Computed values

hexagonal WMoS₄ [P-6m2, hexagonal], start: r²SCAN | G0W0@r2SCAN | least direct gap by G0W0 from r2SCAN 1.99 eV | excess of the least direct gap over the band gap by G0W0 from r2SCAN 0.27 eV [experiment: Mo0.5W0.5S2 (alloy, 2H, P63/mmc): smallest direct gap 1.94 eV (80 K, reflectance spectroscopy)]
KSbP2S6 [P21], start: r²SCAN | G0W0@r2SCAN | least direct gap by G0W0 from r2SCAN 3.67 eV | excess of the least direct gap over the band gap by G0W0 from r2SCAN 0.09 eV [experiment: band gap 2.9 eV (powder, 295 K, UV-vis diffuse reflectance)]
cubic NaBaIrH₆ [F-43m, cubic] | G0W0@r2SCAN | least direct gap by G0W0 from r2SCAN 5.27 eV | excess of the least direct gap over the band gap by G0W0 from r2SCAN 0.04 eV
fergusonite LaNbO4 [C2/c], start: r²SCAN | G0W0@r2SCAN | least direct gap by G0W0 from r2SCAN 5.90 eV | excess of the least direct gap over the band gap by G0W0 from r2SCAN 0.06 eV [experiment: optical gap 4.35 eV (from a fit that allows for excitons, at an unstated temperature, by diffuse reflectance, on a powder)]